How well do first-principles methods describe K2MnS2 (Ibam)?

Volume: calculated: DFT (PBEsol) 26.22 Å³/atom; DFT (PBE) 26.79 Å³/atom; HSE06 hybrid DFT 27.31 Å³/atom; MACE-MPA-0+D3(BJ) (machine-learned potential) 26.77 Å³/atom; r²SCAN+rVV10 26.11 Å³/atom; r2SCAN meta-GGA 26.68 Å³/atom | expt.: 27.06 Å³/atom (diffraction)